PET-MAD-S 1.6 (machine-learned potential) predicts that monoclinic CuAl<sub>2</sub>S<sub>3</sub>I (Cm, monoclinic) (uniaxially strained by +4.5% along [100], zero transverse strain) has an E<sub>strained</sub> − E<sub>unstrained</sub> of 11.67 meV per atom and a longitudinal stress in uniaxial tension (+) or compression (−) of 3.645 GPa. LDA gives orthorhombic SnBrI (Pnma, orthorhombic) (remark: doubtful) a conduction-band effective mass of 0.30 m_0. MGGAC predicts that monoclinic ordered MnSe<sub>0.5</sub>Te<sub>0.5</sub> (Cm, monoclinic) has a net magnetic moment μ of 0.00 μ_B/atom. PBEsol gives rhombohedral TiMnO<sub>3</sub> (R3c, rhombohedral) (biaxially strained by -0.8% in the (0001) plane) a calculated E<sub>g</sub>^dir of 0.795 eV. Experiment gives SnO2 (P42/mnm) a volume of 11.97 Å³/atom (diffraction). SevenNet-0 (machine-learned potential) gives monoclinic SnO<sub>2</sub> (tin dioxide) (P2<sub>1</sub>, monoclinic) a mean atomic volume of 22.2 Å³/atom. r2SCAN predicts that RbKCo4Te4 (C2/m) (spins alternating (110) planes) has an electronic density of states near the Fermi level (within about 0.2 eV) of 0.533 states/eV per atom and a maximum atom-resolved spin moment of 1.351 Bohr magnetons. rev-vdW-DF2 predicts that rhombohedral V<sub>2</sub>CAs<sub>2</sub> (R-3m, rhombohedral) (biaxially strained by -1.5% in the (0001) plane) has a mean atomic volume of 14.5 Å³/atom. PET-MAD-S 1.6 (machine-learned potential) gives BeAg2GeS4 (#121) (remark: without LO-TO splitting) a highest optical phonon frequency at Γ of 562 1/cm. In the lab, PbSe0.5Te0.5 (alloy, Fm-3m) shows a band gap of 0.3 eV (300 K, optical gap). GW (G0W0 from r2SCAN) gives trigonal ordered PbSe<sub>0.5</sub>Te<sub>0.5</sub> (P3m1, trigonal) a calculated energy band gap of 1.48 eV. MS0 gives tetragonal Sr<sub>3</sub>Al<sub>2</sub>O<sub>6</sub> (tristrontium aluminate) (I4/mmm, tetragonal) (biaxially strained by +2.4% in the (100) plane, cell otherwise fixed) a conduction-band effective mass of 0.55 m_0. SOGGA predicts that tetragonal ordered LiIn<sub>0.5</sub>Ga<sub>0.5</sub>Se<sub>2</sub> (I-42m, tetragonal) has a transverse elastic wave velocity in the polycrystal of 1.660 km s⁻¹ and a Debye temperature from elastic wave velocities of 193.4 K. PBEsol predicts that monoclinic Si<sub>2</sub>GeC<sub>3</sub> (Cm, monoclinic) (biaxially strained by +0.8% in the (100) plane) has a hole effective mass (harmonic mean over directions) of 0.631 m_0, an E<sub>strained</sub> − E<sub>unstrained</sub> of 2.086 meV per atom and a mean in-plane stress σ<sub>∥</sub> (positive = tensile) of 4.339 GPa. BEEF-vdW predicts that orthorhombic Cu<sub>5</sub>Al<sub>6</sub> (Immm, orthorhombic) has an electronic density of states near the Fermi level (within about 0.4 eV) of 0.293 states/eV per atom. Experimentally, PbO (P4/nmm) has a smallest direct gap of 2.84 eV (300 K, optical absorption). HSE06+D3 predicts that β-lead(II) oxide has a calculated E<sub>g</sub>^dir of 3.464 eV and a hole effective mass (harmonic mean over directions) of 4.322 m_0. BEEF-vdW predicts that trigonal Hg<sub>7</sub>Ag<sub>2</sub> (P-31m, trigonal) (lattice parameters set to Au<sub>7</sub>Ag<sub>2</sub> values) has an electronic density of states near the Fermi level (within about 0.2 eV) of 0.327 states/eV per atom. SCAN gives monoclinic HSbTe<sub>2</sub> (C2/m, monoclinic) a median energy of optical transitions of 2.687 eV.